Computed values

A (11-20)-oriented surface of Ca2RaAs2 (P-3m1) (4.9 Å film) was studied in HSE06 hybrid DFT, where its ionisation energy equals 3.7 eV.
Within HSE06 hybrid DFT, TiPt3NiSi3 (Cmm2) is found to have a calculated VBM–CBM gap of 0.0 eV.
A (10-10)-oriented surface of AlCu11 (P-62m) (3.8 Å film) was studied in HSEsol, where its calculated VBM–CBM gap equals 0.0 eV.
Within HSE06 hybrid DFT, CoTa2 (I4/mcm) is found to have an electronic DOS in a window of about ±0.4 eV centered on the Fermi energy of 0.657 states/eV per atom.
Within DFT (PBEsol), a neutral vacant Rh site (VRh) in Rh2BaB2 (I4/mmm) (25-atom cell) is found to have an electronic DOS in a window of about ±0.4 eV centered on the Fermi energy of 0.368 states/eV per atom.
Within DD-RSH-CAM, a neutral vacant Sb site (VSb) in Cs4Cu2SbBi (Amm2) (32-atom cell) is found to have a calculated maximum bandgap in the neighbourhood of the Fermi energy of 0.842 eV, a total spin magnetic moment of the cell of 1 μB and a largest atomic spin magnetic moment of 0.032 μB.
Within MACE-MPA-0 (machine-learned potential), rutile-type SiO2 is found to have a V/N of 8 A^3/atom. When SiO2 (P42/mnm) is measured, the volume is 7.77 Å³/atom (diffraction).
A (100)-oriented surface of WNbGe4 (C2/m) (12.5 Å film) was studied in r2SCAN meta-GGA, where its work function equals 4.3 eV.